RbSeS₄ (space group P1̄) / HSE06 / computed E_g^dir: 1.81 eV
Ta2V3C4 (space group C2/m), (31-2) surface / r²SCAN / surface formation energy: 1.8 J/m²
LiCdBO₃ (lithium cadmium borate) (space group P1̄) / HSE06 / computed E_g^dir: 4.26 eV
Cu5Cr2O10 (space group P-1) / r²SCAN (remark: the magnetic order is undecided) / maximum local moment m_max: 0.52 Bohr magnetons / magnetisation μ_0M: 0.17 T / FM stabilisation energy against the most favourable competing order: 1 meV per magnetic atom
Pt₃Fe (space group P6̄m2) / r²SCAN / magnetization M: 1.0 Bohr magnetons per atom [measured: Pt3Fe (disordered fcc, Fm-3m): saturation moment per atom 1 μB (disordered by cold working, low temperature)]
Li4Mn3O8 (space group R-3m) / r2SCAN+U / computed E_g^dir: 2.37 eV
Sc₂GeN (space group P6₃/mmc) / r2SCAN+rVV10 / mean linear thermal expansion coefficient at 300 K within the full quasi-harmonic approximation (r2SCAN): 9.8 ppm/K / fraction of the positive contribution to thermal expansion canceled by modes with negative Grüneisen parameters at 300 K (r2SCAN): 0.00 % / lowest principal thermal expansivity at 300 K from r²SCAN: 5.5 ppm/K / largest principal thermal expansion coefficient at 300 K calculated with r2SCAN: 11.3 ppm/K
CaCu5-type Cu₅Y (space group P6/mmm) / r²SCAN / ΔE_f: -0.2 eV atom⁻¹
Li2MnSiO4 (space group Pmn21) / r2SCAN+U / maximum local moment m_max: 4.08 Bohr magnetons / magnetisation μ_0M: 0.00 T / FM stabilisation energy against the most favourable competing order: -5 meV per magnetic atom
Mn₂LaSi₂ (space group I4/mmm) / GGA-PBEsol (remark: the magnetic order is undecided) / maximum local moment m_max: 1.75 Bohr magnetons / magnetisation μ_0M: 0.00 T / abs(P(E_F)): 0.00 % / FM stabilisation energy against the most favourable competing order: -3 meV per magnetic atom [measured: ordered moment 2.4 μB (for Mn, 2 K, neutron diffraction), saturation moment per atom 0.616 μB (ThCr2Si2 type, powder, 4.2 K, at 20 kOe, Faraday method)]
SiTe (silicon monotelluride) (space group Fm3̄m) / r2SCAN+rVV10 / magnetization M: 0.0 Bohr magnetons per atom
Hf₄Cu₃SrO₁₂ (space group Im3̄), double counting: following, bands: r2scan, kelvin: 600 / r2SCAN+DMFT at 600 K / minimum of the magnetic-ion character at the VBM and at the CBM (DMFT, 0 if gapless or if the gap is set by a wide band): 38 %